| Crystal | Space group | System | measured | Functional | Result |
|---|---|---|---|---|---|
| BiInO3 | Pna21, #33 | biaxial ε∥ = +2.4%, (001) plane | unstrained BiInO3 (Pna21): volume 13.99 Å³/atom (diffraction) | SevenNet-l3i5 (machine-learned potential) | volume 14.9 Å³ per atom |
| Tl3InP2As2 | C2, #5 | - | - | PBEsol | bulk modulus 52 GPa |
| Zr2CN | Pmma | - | - | HSE06 | density of states within about 0.2 eV of the Fermi level 0.350 states/eV per atom |
| Ca3Ga2O6 | I4/mmm, #139 | - | - | PBEsol | volume 12.2 Å³ per atom |